BaHOBr (#186)
functional: HLE16
mean clamped-ion dielectric constant: 2.469
direction-averaged n(0): 1.571
double refraction (n_e − n_o): 0.017

SnAl2Fe3 (#164)
functional: WC
cell volume per atom: 13 Å3/atom

B4AsP3 (#8)
functional: optB86b-vdW
directionally averaged hole effective mass (harmonic mean): 0.352 m_e
alloy formation enthalpy from the P63mc parent compounds BAs and BP: 14.04 meV atom⁻¹

In2AlN3 (P3m1)
functional: revM11
calculated E_g^dir: 6.781 eV

Mg3Cu2In (P4/mmm)
functional: HSE06
cell volume per atom: 18 Å3/atom

BiSnIn2Ni (#156)
functional: PET-OMat-S (machine-learned potential)
G_VRH: 14.75 GPa
isotropic Young's modulus in the Voigt–Reuss–Hill (VRH) scheme: 40.09 GPa
elastic stiffness constant C11: 66.02 GPa
elastic stiffness constant C12: 39.40 GPa
elastic stiffness constant C13: 40.19 GPa
elastic stiffness constant C33: 57.24 GPa

ZnPtHfSc (#99)
functional: r2SCAN
directionally averaged bare plasma frequency: 3.840 eV
ω_p (basal plane): 4.242 eV
bare c-axis plasma frequency ω_p,c: 2.871 eV
direction-averaged ρλ: 17.42 10⁻¹⁶ Ω m²
resistivity–mean free path product in the basal plane: 14.79 10⁻¹⁶ Ω m²
c-axis resistivity–mean free path product: 27.07 10⁻¹⁶ Ω m²

CaLa2SnO6 (R3)
functional: HSE06
calculated E_g^dir: 5.823 eV

SnSi6C (#156), under 10 GPa
functional: PBEsol
volume strain ε_V: -9.315 %

Cs4ClBr3 (#221)
functional: HSE06
calculated E_g^dir: 5.546 eV

ReWS3Te (#156), strained +1.12% in shear between [0001] and [1-100]
functional: BEEF-vdW
density of electronic states g(E) within roughly 0.2 eV on either side of the Fermi level: 0.385 states/eV per atom
elastic strain energy: 0.043 meV atom⁻¹
shearing stress (τ): 0.054 GPa

stannic sulfide (#166), under biaxial strain of -0.8% in the (0001) plane
functional: N12-SX
calculated E_g^dir: 2.563 eV
observed: unstrained SnS2 (CdI2 type (C6), P-3m1): smallest direct gap 2.88 eV (direct transition, optical absorption)

WTaSe2Te2 (#156)
functional: r2SCAN+rVV10
minimum optical phonon frequency ω_min at the Γ point (imaginary modes negative): 19.19 cm⁻¹

InB4PSb2As2 (P1)
functional: RS-DDH+SOC
calculated bandgap energy: 1.2 eV

AlSc2N3 (#12), strained +1.5% in shear between [010] and [100]
functional: LDA
calculated bandgap energy: 0.3 eV

OsRbF6 (#148), fixed KOsF6 cell
functional: AM05
largest local magnetic moment (spin contribution): 2.163 μ_B

Nb5Mo3 (P4/mmm)
functional: mBEEF
cell volume per atom: 17 Å3/atom

GaBAl4N6 (#8)
functional: LDA
remark: doubtful: it includes the strain energy of another functional's geometry
ΔH_f: -1.4 eV/atom

ScAgO2 (#194)
functional: HSE06
calculated bandgap energy: 3.6 eV
observed: ScAgO2 (R-3m): optical gap 3.8 eV (powder, diffuse reflectance)

MgBa3O4 (#194)
functional: AM05
average electron effective mass: 0.25 m_e

SbGa2B2P5 (#160), under 1.5 GPa
functional: r2SCAN
unit-cell parameter a: 3.475 Å
unit-cell parameter c: 51.00 Å
ρ_calc: 4.089 g cm⁻³
average distance from each atom to its closest neighbor: 2.149 Å
mean bond length between the Sb site and its 4 nearest neighbours: 2.773 Å

CaSr3Sb4N4 (#8)
functional: HSE06
calculated bandgap energy: 0.0 eV

Y2CuAl (Fm-3m)
functional: PET-OMAD-S (machine-learned potential)
longitudinal acoustic velocity (polycrystalline average): 4.517 km/s
transverse sound velocity v_t of the polycrystalline aggregate: 2.434 km/s
θ_D from the mean sound velocity: 289.4 K

VSnO4 (I41md)
functional: r2SCAN
cell volume per atom: 11 Å3/atom